Calculated properties

Crystal	Symmetry	System	Method	Remark	Cell volume per atom [Å^3/atom]	experiment
WO2	P63/mmc	-	rev-vdW-DF2	-	12	WO2 (P21/c): volume 11.09 Å³/atom (diffraction)
wurtzite AlN	P63mc	-	r2SCAN+rVV10	-	10	volume 10.43 Å³/atom (diffraction)
Li2ZrWO6	R3	-	MACE-MPA-0 (machine-learned potential)	-	11	-
LiSbS$_2$	C2/c	ε$_{biax}$ = -0.5% in the (100) plane	DFT (PBEsol)	-	20	-
vanadium dioxide (VO$_2$)	I4/mmm	ε$_{biax}$ = -0.5% in the (100) plane	DFT (PBEsol)	-	23	unstrained VO2 (P21/c): volume 9.84 Å³/atom (diffraction)
indium disilicate (In$_2$Si$_2$O$_7$)	C2/m	ε$_{biax}$ = +1% in the (001) plane	DFT (PBEsol)	-	12	unstrained In2Si2O7 (C2/m): volume 11.89 Å³/atom (300 K, diffraction)
Cd$_2$SSe	R3m	ε$_{biax}$ = -1% in the (0001) plane	Stillinger-Weber (force field)	-	26	-
tetra-auricupride (AuCu)	-	-	r2SCAN+rVV10	-	14	volume 14.39 Å³/atom (diffraction)
Li$_5$GaN$_2$Te	P4/mmm	-	PET-OMat-S (machine-learned potential)	-	16	-
NbMnB	Fmmm	-	DFT (PBEsol)	-	11	-
Ga3Al3As2PSb3	P31m	P31m order with 67% unlike pairs	PET-OMat-S+D3(BJ) (machine-learned potential)	-	25	-
BAl$_2$N$_3$	P3m1	at 3 gigapascals	WC	-	9	-
TaVNbCN$_2$	Amm2	ε$_{biax}$ = -3% in the (010) plane	PET-OMat-S (machine-learned potential)	-	11	-
Lu$_2$Sc$_2$Sn$_3$	P-6m2	at 6 gigapascals	PET-OMat-S (machine-learned potential)	-	28	-
Mg$_3$ZnS$_4$	C2/m	ε$_{biax}$ = +2.4% in the (010) plane	PET-OMat-S (machine-learned potential)	-	18	-
magnesium titanate (MgTiO$_3$)	C2/c	-	MACE-MPA-0 (machine-learned potential)	-	13	MgTiO3 (R-3): volume 10.25 Å³/atom (diffraction)
Hg$_4$SSe$_3$	Cm	-	DFT-LDA	-	27	-
SbNb$_2$AsO$_{10}$	Pm	ε$_{biax}$ = +1.2% in the (001) plane	DFT (r2SCAN)	-	13	-
CoAl$_7$	P-6m2	-	EAM (force field)	doubtful: it relaxed to a cell whose proportions differ from the given one's by over 8%	16	-
ZnMnS$_2$	R3m	-	DFT (PBEsol)	not the ground state	20	-
In2SeS	P63mc	at 4 GPa	PET-OMat-S+D3(BJ) (machine-learned potential)	-	25	-
Ge$_2$SSe	Pmn2$_1$	-	DFT-LDA	-	20	-
Cs$_4$RhPtF$_{12}$	P-3m1	-	SevenNet-l3i5 (machine-learned potential)	-	20	-
PbGeAs$_2$	R3m	-	PBE+D3(BJ)	-	30	-